{"compound": "BaMn2Sb2", "space_group": "I4/mmm, tetragonal", "method": "r2SCAN meta-GGA", "max. atomic moment [μB]": 4.15, "μ_0M_s [T]": 0.00, "E(lowest non-FM order) − E(FM) [meV per magnetic atom]": -307, "lab value": "ordered moment 3.83 μB (tetragonal ThCr2Si2-type, single crystal, for Mn, 6 K, single-crystal neutron diffraction)"}
{"compound": "AlMoO3", "space_group": "C2/c, monoclinic", "method": "r2SCAN+U", "max. atomic moment [μB]": 1.78, "μ_0M_s [T]": 0.00}
{"compound": "NdFe4Sb12 skutterudite", "method": "r2SCAN meta-GGA", "remark": "4f moments left out", "max. atomic moment [μB]": 1.24, "μ_0M_s [T]": 0.00, "modulus of the electron spin polarization P(EF) [%]": 0.00, "E(lowest non-FM order) − E(FM) [meV per magnetic atom]": -28, "lab value": "ordered moment 2.04 μB (filled skutterudite, LaFe4P12-type, for Nd, earlier measurement quoted)"}
{"compound": "MnFe2Ge2", "space_group": "Pmma, orthorhombic", "method": "r2SCAN meta-GGA", "max. atomic moment [μB]": 3.51, "μ_0M_s [T]": 0.00, "modulus of the electron spin polarization P(EF) [%]": 0.00, "E(lowest non-FM order) − E(FM) [meV per magnetic atom]": -28}
{"compound": "Fe7Ti5O18", "space_group": "P1, triclinic", "method": "r2SCAN+U+rVV10", "max. atomic moment [μB]": 3.90, "μ_0M_s [T]": 0.15, "E(lowest non-FM order) − E(FM) [meV per magnetic atom]": -56}
{"compound": "Ag6OsCl12", "space_group": "R-3", "method": "r2SCAN+rVV10", "max. atomic moment [μB]": 1.27, "μ_0M_s [T]": 0.06, "modulus of the electron spin polarization P(EF) [%]": 67, "E(lowest non-FM order) − E(FM) [meV per magnetic atom]": 6}
{"compound": "Na8Cu5O10", "space_group": "Cm, monoclinic", "method": "r2SCAN meta-GGA", "max. atomic moment [μB]": 0.60, "μ_0M_s [T]": 0.00, "E(lowest non-FM order) − E(FM) [meV per magnetic atom]": -9}
{"compound": "Ce2ZnBi4", "space_group": "P-4m2", "method": "r2SCAN meta-GGA", "remark": "the magnetic order is undecided", "max. atomic moment [μB]": 1.02, "μ_0M_s [T]": 0.00, "modulus of the electron spin polarization P(EF) [%]": 0.00, "E(lowest non-FM order) − E(FM) [meV per magnetic atom]": -3}
{"compound": "Ti2NbBi", "space_group": "P42/mmc, tetragonal", "method": "r2SCAN+rVV10", "max. atomic moment [μB]": 0.61, "μ_0M_s [T]": 0.27, "modulus of the electron spin polarization P(EF) [%]": 36, "E(lowest non-FM order) − E(FM) [meV per magnetic atom]": 14}
{"compound": "O3-NaTiO2", "method": "r2SCAN meta-GGA", "remark": "the magnetic order is undecided", "max. atomic moment [μB]": 0.67, "μ_0M_s [T]": 0.00, "modulus of the electron spin polarization P(EF) [%]": 0.00, "E(lowest non-FM order) − E(FM) [meV per magnetic atom]": -2}
{"compound": "Pd5Au", "space_group": "Cmmm, orthorhombic", "method": "r2SCAN+rVV10", "remark": "the magnetic order is undecided", "max. atomic moment [μB]": 0.26, "μ_0M_s [T]": 0.16, "modulus of the electron spin polarization P(EF) [%]": 37, "E(lowest non-FM order) − E(FM) [meV per magnetic atom]": 2}
{"compound": "Sc2V3O8", "space_group": "C2/m, monoclinic", "method": "r2SCAN meta-GGA", "max. atomic moment [μB]": 1.38, "μ_0M_s [T]": 0.00, "E(lowest non-FM order) − E(FM) [meV per magnetic atom]": -15}